DFT (r2SCAN) gives alpha-MoB2 in P6/mmm an atomic volume of 8.8 A^3/atom. In experiments on MoB2 (P6/mmm), the volume is 8.36 Å³/atom (diffraction).